Simulation summary

r2SCAN predicts that chalcopyrite CdSnAs₂ has an atomic volume of 28.4 Å3/atom.
PBE gives Zn substituting for Pt in W6RhPt (P4/mmm) (1 in 4) (remark: doubtful: it includes the strain energy of another functional's geometry) a substitution energy E_sub of 1.20 eV.
PBEsol gives orthorhombic PtSi an E_form of -0.74 eV atom⁻¹. When it is measured, the formation enthalpy is -0.62 eV/atom (298.15 K).
PET-MAD-S 1.6 (machine-learned potential) gives TiNbAlC (P63mc) an atomic volume of 14.1 Å3/atom.
r2SCAN+rVV10 predicts that the (010) surface of TaW2CN2 (Amm2) (17.6 Å film) has a work function of 4.82 eV.
WC predicts that a TiNb₃C₂N₂(11-20) slab (P-6m2, no. 187) (4.6 Å thick film) has an electronic density of states near the Fermi level (within about 0.2 eV) of 0.822 states/eV per atom.
HSE06 gives luzonite AlGa3As4 (P-43m) a computed VBM–CBM gap of 1.38 eV. When Ga0.75Al0.25As (alloy, F-43m) is measured, the band gap is 1.81 eV (film, 300 K, direct, reflectivity).
PBE+D3 predicts that neutral interstitial As in CuPt-ordered In₂PAs (28-atom cell, chemical potentials of the pure elements) (remark: doubtful: it includes the strain energy of another functional's geometry) has an E_f of 3.04 eV.
r2SCAN gives a HCdOCl(11-20) slab (P6₃mc, no. 186) (5.5 Å thick film) an electron affinity χ of 4.13 eV.
PBEsol gives a RbBSe₃(001) slab (P2₁/c, no. 14) (5.9 Å thick film) a VBM depth below vacuum of 4.71 eV.
PBEsol gives a Ga-for-Fe substitution (site 1 of 2) in Fe₃NiO₄ (Pmmm, no. 47) (biaxial ε∥ = +1% in (001) ({110} in cubic indices), 8.33% Ga) (remark: doubtful) an electronic density of states near the Fermi level (within about 0.4 eV) of 0.906 states/eV per atom and a spin polarisation in the vicinity of the Fermi level of -65.62 %.
PBEsol gives Fe₂AlB₂ (Cmmm, no. 65) a spin polarisation in the vicinity of the Fermi level of -5.61 % and a largest single-site spin moment (m_max) of 1.287 Bohr magnetons. In experiments on it, the ordered moment is 1.19 μB (powder, for Fe, 2 K, saturation magnetization per Fe atom).
MS2 gives a vanadium-for-Hf substitution (site 1 of 6) in Hf₂CN (Pm, no. 6) (16.7% V doping) an electronic density of states near the Fermi level (within about 0.4 eV) of 0.305 states/eV per atom.
PBEsol gives Mo substituting for Nb in TiNbAl6 (Cmmm) (1 in 4) a substitution energy E_sub of 0.36 eV.
PBEsol gives a 2D sheet of Sn₂SeS₃ an electron affinity χ of 5.36 eV.
PBEsol predicts that a HfTiSi₂(010) slab (Pmc2₁, no. 26) (5.1 Å thick film) has a surface energy σ of 2.59 J m⁻².